PBEsol gives cubic BAs (F-43m) (+2.4% biaxial strain in the (111) plane) (remark: without LO-TO splitting) a highest-frequency Γ mode without LO–TO splitting of 685 1/cm. In experiments on unstrained BAs (zinc blende, F-43m), the highest zone-centre phonon is 698 cm⁻¹ (single crystal, 294 K, Raman spectroscopy).
PBEsol gives LiTlSe2 (I-42d) (remark: without LO-TO splitting) a highest-frequency Γ mode without LO–TO splitting of 360 1/cm.
PBEsol gives CaMg2As2 (P-3m1) (at 4 GPa) (remark: without LO-TO splitting) a highest-frequency Γ mode without LO–TO splitting of 302 1/cm.
PBEsol gives MgGeN2 (magnesium germanium nitride) (P3m1) ((0001)-plane biaxial strain: +1.6%) (remark: without LO-TO splitting) a highest-frequency Γ mode without LO–TO splitting of 801 1/cm.